Computed values

crystal  space group  case  measured  method  remark  result
tetragonal Nb₃Zr₂C₂N₃  I4mm, No. 107  -  -  PET-MAD-S 1.6 (machine-learned potential)  -  B_0 236 GPa
AlBNAs  R3m  -  -  rev-vdW-DF2  -  electronic DOS in a window of about ±0.2 eV centered on the Fermi energy 0.146 states/eV per atom
tetragonal TiO₂  P4₂/nmc, No. 137  at 7.5 GPa  -  LDA  -  H − H(P21/c) 103.2 meV atom⁻¹
chalcopyrite GaCuSe₂  -  uniaxial [110] strain of +1%, laterally clamped  -  GGA-PBEsol  -  average nearest-neighbor distance 2.400 Å; minimum first-shell coordination distance d_min of Ga 2.438 Å; maximum distance from Ga to its first-shell neighbors 2.444 Å
orthorhombic In₂ScYN₄  Fmmm, No. 69  +3% [010] uniaxial strain  -  GGA-PBE  -  atomic volume 13.3 Å³/atom
SiGe  Ama2  +1% uniaxial strain along [010]  Si0.5Ge0.5 (diamond-type random alloy, Fd-3m): highest zone-centre phonon = 490 cm⁻¹ (film, 300 K, Raman scattering)  GFN1-xTB (tight binding)  without LO-TO splitting  highest Γ-point phonon frequency 426 cm^-1
rhombohedral AlScO₃  R32, No. 155  -  -  GW (G0W0@PBE)  -  theoretical minimum direct band gap 7.092 eV
tetragonal NiCo₅Nb₂Ti₂  P4/mmm, No. 123  +0.75% [110] uniaxial strain  -  GGA-PBE  -  atomic volume 13.3 Å³/atom
orthorhombic NiCoGeSi  Pmn2₁, No. 31  -  -  GGA-PBE  -  atomic volume 12.8 Å³/atom
orthorhombic Ni₂FeMnP₂  Pmn2₁, No. 31  -  -  PET-OMat-S (machine-learned potential)  -  formation energy -0.53 eV/atom
orthorhombic MnNbZr  Imma, No. 74  +1.6% [001] uniaxial strain  -  GGA-PBE  -  maximum distance from Nb to its first-shell neighbors 3.086 Å; ⟨ε_⊥⟩ -0.633 %
A-type Y₂O₃  -  at 2.5 GPa  Y2O3 (Ia-3) at ambient pressure: band gap = 5.6 eV (approximate)  PBE0  -  theoretical minimum direct band gap 6.749 eV
NdBO3  Pnma  at 3 GPa  -  GGA-PBEsol  -  max. atomic spin moment m_s 2.829 μ_B
tetragonal Cd₅S₂SeTe₂  I4̄m2, No. 119  -  -  GGA-PBE  -  atomic volume 30.6 Å³/atom
cubic ZrCaO₃  -  at 6 GPa  -  optB88-vdW  -  theoretical minimum direct band gap 3.704 eV
trigonal Al₂GaInO₆  P3̄m1, No. 164  -  -  GW (G0W0@PBE)  -  theoretical minimum direct band gap 4.705 eV
KAlMo2O8  P-3m1  at 6 GPa  -  GGA-PBEsol  -  lowest zone-center optical phonon frequency (negative if imaginary) -79.25 cm^-1; ⟨ε_∞⟩ 3.364; long-wavelength index of refraction (isotropic average) 1.834; birefringence Δn (n_e − n_o) -0.046
orthorhombic Ti₂BiLiO₆  Pmm2, No. 25  +1.2% [100] uniaxial strain  -  GGA-PBE  -  maximum distance from Li to its first-shell neighbors 2.030 Å; ⟨ε_⊥⟩ -0.605 %
hexagonal Nb₂TaN₃  P6̄m2, No. 187  (0001)-plane biaxial strain: -3%  -  GGA-PBEsol  -  atomic volume 10.1 Å³/atom
rhombohedral NbCrCSi  R3m, No. 160  (0001)-plane biaxial strain: -1.6%  -  PET-OMat-S (machine-learned potential)  -  atomic volume 12.5 Å³/atom
Ga3As2Sb  Cm  -  -  HSE  -  theoretical minimum direct band gap 0.732 eV
AlGa3O6  R3  +3% biaxial strain in the (0001) plane, other dimensions held  -  GGA-PBE  -  ε(0) 18.5
rhombohedral Zn₃CdSSe₃  R3m, No. 160  -  -  GGA-PBEsol  -  lowest zone-center optical phonon frequency (negative if imaginary) 54.71 cm^-1
CdZnS2  R3m  -  -  PET-MAD-S 1.6+D3(BJ) (machine-learned potential)  -  atomic volume 22.0 Å³/atom